First-principles data

Crystal	Space group	Method	Result	experimental value
rhombohedral TaAl6TlS12	R-3	a learned potential, which relaxed it where DFT didn't	relaxed volume (MLIP only) 21.32 Å³ per atom; formation energy after relaxation with a machine-learned potential only -1.058 eV/atom; ML-potential energy above competing phases at the potential's own optimised structure 164 meV atom⁻¹	-
hexagonal BaZnBO3F	P-6	HSE	computed Eg 5.47 eV	optical gap 5.56 eV (UV cut-off)